r²SCANh predicts that monticellite (CaMgSiO4) in Pnma has a computed bandgap energy of 6.37 eV.
r²SCAN0 gives Rb2CuVS4 in Fddd, No. 70 (lattice parameters and atomic positions from r2SCAN+rVV10) a computed bandgap energy of 3.21 eV.
G0W0@HSE06 predicts that CsGeB3O7 in Pna21, No. 33 (r²SCAN-relaxed geometry) has a computed bandgap energy of 8.72 eV. In experiments on it, the band gap is 5.76 eV.
r²SCAN0 predicts that alpha-SrSiO3 in C2/c has a computed bandgap energy of 7.54 eV.
HSE06+D3 gives pyrite-type RhSe2 in Pa-3 a computed bandgap energy of 0.00 eV. When RhSe2 (IrSe2 structure, Pnma) is measured, the optical gap is 0.6 eV (polycrystal, n-type).
LAK predicts that K2Sn2S5 in C2/c, No. 15 has a computed bandgap energy of 1.98 eV. In the lab, it shows a band gap of 2.36 eV (monoclinic).
rVV10 predicts that orthorhombic Ag2CrO4 has a computed bandgap energy of 1.22 eV. Experiment gives Ag2CrO4 (Pnma) a band gap of 1.75 eV.
HSE06+D3 gives Bi2MnTe4 in R-3m, No. 166 (remark: D3 may have made this false) a computed bandgap energy of 0.85 eV. When Bi2MnTe4 (R-3m) is measured, the band gap is 0.17 eV (single crystal, 30 K, infrared interband onset).
BLYP predicts that CdSb-type ZnAs has a computed bandgap energy of 0.16 eV. When it is measured, the band gap is 0.9 eV (diffuse reflectance).
GLLB-SC predicts that stannite-type Cu2ZnGeSe4 (r²SCAN-relaxed geometry) has a computed bandgap energy of 0.38 eV. As measured, Cu2ZnGeSe4 (I-4) has a band gap of 1.38 eV (powder, diffuse reflectance).
GGA-PBEsol predicts that CdMoTeO6 in P-421m, No. 113 has a computed bandgap energy of 3.05 eV. In the lab, it shows a band gap of 3.59 eV (tetragonal).
LDA predicts that orthorhombic CaSnO3 has a computed bandgap energy of 2.83 eV. When it is measured, the band gap is 4.4 eV (orthorhombic perovskite).
LDA gives layered LiVO2 in R-3m, No. 166 a computed bandgap energy of 0.00 eV.
G0W0@r²SCAN gives Cs2Ba3(P2O7)2 in P212121, No. 19 (r²SCAN-relaxed geometry) a computed bandgap energy of 8.02 eV.
r²SCAN0 gives GaCl3 in C2/m a computed bandgap energy of 6.92 eV.
rVV10 gives HoMnO3 in P63cm, No. 185 (remark: 4f levels left out) a computed bandgap energy of 0.59 eV. As measured, it has an optical gap of 1.35 eV (powder, absorption edge).
HSEsol predicts that Fe3Al2Si4 in Cmcm has a computed bandgap energy of 0.00 eV.
HSE predicts that Ca12Al14O33 in I-4, No. 82 (r²SCAN-relaxed geometry) has a computed bandgap energy of 3.18 eV. Experiment gives Ca12Al14O33 (I-43d) a band gap of 7.0 eV (stoichiometric insulating C12A7, approximate).
r²SCANh predicts that CaZn2P2 in P-3m1, No. 164 (r²SCAN-relaxed geometry) has a computed bandgap energy of 1.60 eV.
GGA-PBEsol predicts that perovskite KMgF3 in Pm-3m, No. 221 has a computed bandgap energy of 7.11 eV.
GLLB-SC gives double perovskite Cs2NaFeCl6 in Fm-3m (on the r2SCAN+U+rVV10 structure) a computed bandgap energy of 4.00 eV. In experiments on it, the band gap is 2.48 eV (cubic ordered double perovskite, single crystal, 90 K, optical absorption).
HSE06+D3 gives CsLiSO4 in Pnma a computed bandgap energy of 7.30 eV.
QSGW with the vertex gives CaO (r²SCAN-relaxed geometry) a computed bandgap energy of 7.35 eV. In the lab, it shows a band gap of 6.9 eV (direct, optical).
MS2 gives B1 SrS a computed bandgap energy of 2.93 eV. In the lab, it shows a band gap of 4.32 eV (an indirect gap, at an unstated temperature).
r²SCAN0 predicts that Ba2BiInSe5 in Cmc21, No. 36 (lattice parameters and atomic positions from r2SCAN+rVV10) has a computed bandgap energy of 2.62 eV. In experiments on it, the band gap is 1.4 eV.
LC-ωPBE gives Sr-åkermanite (Sr2MgSi2O7) in P-421m, No. 113 (r²SCAN-relaxed geometry) a computed bandgap energy of 11.84 eV. As measured, it has an optical gap of 7.29 eV (powder, 10 K, host exciton peak in synchrotron VUV excitation spectrum).
SCAN gives mixed-valence perovskite CsAuI3 a computed bandgap energy of 0.85 eV. In the lab, CsAuI3 (I4/mmm) shows a band gap of 1.06 eV (powder, optical absorption edge).
PBEsol with ACBN0's U's gives Pr3Ga3Ge2O10S3 in P-62c, No. 190 (r²SCAN-relaxed geometry) (remark: 4f levels left out) a computed bandgap energy of 3.93 eV.
r²SCAN0 gives huntite-type GdFe3(BO3)4 (at the r2SCAN+U geometry) a computed bandgap energy of 5.22 eV.
G0W0@PBE gives Cs3Bi2Br9 perovskite (lattice parameters and atomic positions from r2SCAN+rVV10) a computed bandgap energy of 3.89 eV. Experiment gives it an optical gap of 2.84 eV (spectroscopic ellipsometry).
MS2 gives cubic RbBH4 in F-43m a computed bandgap energy of 6.61 eV.
CAM-B3LYP predicts that RbInS2 in C2/c, No. 15 (lattice parameters and atomic positions from r2SCAN+rVV10) has a computed bandgap energy of 5.95 eV.